{"compound": "LaIn3", "space_group": "No. 221", "method": "HSE06", "lattice constant a [Å]": 4.767, "experiment": "a = 4.739 Å"}